Calculations on ferroelectric LiNbO3 in R3c with DFT-PBEsol yield a volume of 10.5 Å³/atom. Experimentally, it has a volume of 10.61 Å³/atom (293 K, diffraction).
Calculations on a two-dimensional structure of MoSTe (bilayer, 0° twist, S atop Mo) with hybrid DFT (HSE06) yield a calculated smallest direct gap of 0.861 eV.
With DFT (r2SCAN), we obtain for Bi2FeRuO6 in R3 (1/1 superlattice) a spin polarisation near the Fermi level of -7.53 % and a largest spin moment on one atom of 3.925 μB.
Calculations on AgPt in P4/mmm (1/1 superlattice) with DFT-PBEsol (remark: doubtful) yield a density of states within about 0.4 eV of the Fermi level of 0.690 states/eV per atom.
With DFT (LDA), we obtain for cubic CsSnBr3 in Pm-3m a volume of 36.7 Å³/atom.
With PBE+D3(BJ), we obtain for a two-dimensional structure of Hf2N2IBr (bilayer, 0° twist, I atop Hf) (remark: doubtful) an electron affinity of 4.74 eV.
Calculations on In2Ga4AsPSb4 in P3m1 (1 + 1 superlattice) with DFT-PBEsol yield a calculated band gap of 0.00 eV.
With PBE+D3(BJ), we obtain for CdHgSSe in R3m a formation energy of -0.39 eV/atom.
With DFT-PBEsol, we obtain for Pb2Cd2Se2TeS in Pm (1/1 superlattice) a volume of 26.9 Å³/atom.
Calculations on TaVC2 in P-6m2 with DFT-PBE yield a volume of 10.5 Å³/atom.
With DFT-PBE, we obtain for HfNbCN in R3m a formation energy of -1.15 eV/atom.
With DFT (LDA), we obtain for Ta6SnSb in Pm-3 (1/1 superlattice) a formation energy of -0.12 eV/atom.
Calculations on PdCoSi2 in Pmmn with SevenNet-l3i5 (machine-learned potential) yield a volume of 12.6 Å³/atom.
Calculations on TiReS2Te2 in P3m1 with rev-vdW-DF2 yield a volume of 22.0 Å³/atom.
Calculations on ordered Ba0.5Sr0.5O2 in P4/mmm (1/1 superlattice) with rSCAN yield a hole mass (harmonic mean over directions) of 2.647 m_e.
With SevenNet-0 (machine-learned potential), we obtain for YScIn in P3m1 (2/2 superlattice) a formation energy of -0.40 eV/atom.